- Nb1 Re1 in Cmmm, #65: BLYP (remark: without LO-TO splitting) highest Γ-point phonon frequency 214 cm⁻¹
- Fe6ZnSi in P2/m: DFT (PBE) density of states within about 0.2 eV of the Fermi energy 0.630 states/eV per atom, spin polarization near the Fermi level -3.63 %, highest spin moment of any atom 2.482 μB
- Lu4Co3Ga16 in P4/mmm: DFT (PBE) atomic volume 17.1 Å3/atom
- Ag1 Bi1 O2 in R-3m, #166: DFT (PBE) atomic volume 18.9 Å3/atom
- Ge1 Si5 in P3m1, #156, -1% isotropic strain within the (0001) plane: PET-OMAD-S (machine-learned potential) elastic strain energy 2.453 meV/atom, average in-plane normal stress (+ tensile, − compressive) -1.976 GPa
- Pb1 Se2 Zn1 in P3m1, #156: HSE06@PBE computed E_g 1.22 eV
- Cs1 Pt2 Se3 in R-3m, #166, -0.5% isotropic strain within the (0001) plane: DFT (PBE) atomic volume 29.8 Å3/atom
- O6 Pb2 Sn1 Ti1 in P4/mmm, #123, at 10 GPa: DFT (PBEsol) ΔV/V_0 -4.954 %
- GaS (gallium(II) sulfide), isolated sheet: optB88-vdW IP 6.37 eV
- Be1 O2 Zn1 in P3m1, #156, uniaxially strained by -1% along [1-100]: PBE0@PBE computed smallest direct gap 4.671 eV
- Co1 O4 Sm1 Sr1 in Cmcm, #63: PBE+U cell length a 5.337 Å, length of lattice vector b 12.17 Å, lattice parameter c 5.357 Å
- Nb2CGe MAX phase: LAK density of states within about 0.2 eV of the Fermi energy 0.329 states/eV per atom
- Al1 Ta1 in P4/mmm, #123, uniaxial strain ∥ [001]: +2%, transverse dimensions constant: PET-OMat-S (machine-learned potential) elastic strain energy 5.320 meV/atom, uniaxial normal stress (compression negative) 5.048 GPa
- αII-vanadyl phosphate: PET-OMat-S+D3(BJ) (machine-learned potential) atomic volume 11.4 Å3/atom; vs expt.: VPO5 (Pnma): volume = 11.87 Å³/atom (diffraction)
- Ge3 Si2 Sn1 in I-4m2, #119: DFT (PBE) (remark: doubtful: the gap is so narrow that the bands may be crossed or inverted) computed E_g 0.13 eV
- Al1 Ga1 P1 Sb1 in P3m1, #156, strained +2.25% in shear between [1-100] and [0001]: DFT (PBEsol) mean nearest-neighbour distance 2.448 Å, min. Sb–1NN distance 2.583 Å, first-shell Sb bond distance (max.) 2.642 Å
- CdHgSe2 in P3m1, -4.5% biaxial strain in the (11-20) plane, other dimensions held: DFT (PBEsol) mean nearest-neighbour distance 2.561 Å, min. Se–1NN distance 2.561 Å, first-shell Se bond distance (max.) 2.614 Å
- alpha-quartz silica: MACE-MPA-0 (machine-learned potential) atomic volume 13.4 Å3/atom; vs expt.: volume = 12.57 Å³/atom (diffraction)
- Al1 As3 In6 P4 in R3m, #160, uniaxially strained by -0.5% along [0001]: GFN1-xTB (tight binding) elastic strain energy 0.154 meV/atom, uniaxial normal stress (compression negative) -0.382 GPa
- RbMgScN2 in P-4m2: DFT (PBE) frequency of the lowest Γ-point optical mode (negative values denote imaginary frequencies) 42.00 cm⁻¹, orientationally averaged electronic relative permittivity ε_r,∞ 4.765, orientationally averaged refractive index in the long-wavelength limit 2.183, optical anisotropy Δn (n_e − n_o) -0.351
- 4H-silicon carbide, +2% isotropic strain within the (11-20) plane: DFT (PBE) computed E_g 1.98 eV; vs expt.: unstrained SiC (4H polytype, P63mc): band gap = 3.26 eV
- Ag3 Au1 in R-3m, #166: PET-OMat-S (machine-learned potential) heat of formation -0.03 eV/atom
- P-gold(I) bromide: PBE+D3 (remark: doubtful) orientationally averaged effective hole mass (harmonic average) 0.576 m_0
- C1 Mo1 Ti1 in P31m, #157, lattice fixed to that of HfMoC: DFT (PBEsol) computed E_g 0.00 eV
- SrSi2 in P4132: DFT (r2SCAN) (remark: without LO-TO splitting) highest Γ-point phonon frequency 411 cm⁻¹
- ordered InP0.75As0.25 in R3m, #160, strained +2.25% in shear between [1-100] and [0001]: DFT (PBEsol) mean nearest-neighbour distance 2.554 Å, min. In–1NN distance 2.545 Å, first-shell In bond distance (max.) 2.630 Å
- V2Se5 in Cmmm: PET-OMat-S (machine-learned potential) frequency of the lowest Γ-point optical mode (negative values denote imaginary frequencies) -91.66 cm⁻¹
- Al4 Mn1 Pt1 in I4/mmm, #139: SevenNet-0 (machine-learned potential) (remark: without LO-TO splitting) highest Γ-point phonon frequency 324 cm⁻¹
- Au1 Ni2 in I4/mmm, #139, FM spin arrangement: DFT (PBE) heat of formation 0.12 eV/atom
- PbO, sheet: r²SCAN+rVV10+SOC computed E_g 3.21 eV
- PbSiGe2 in P-4m2, +1% uniaxial strain along [110]: DFT (PBEsol) computed E_g 0.00 eV
- Mo2 P4 Ta1 V1 in Pmm2, #25: DFT (r2SCAN) heat of formation -0.81 eV/atom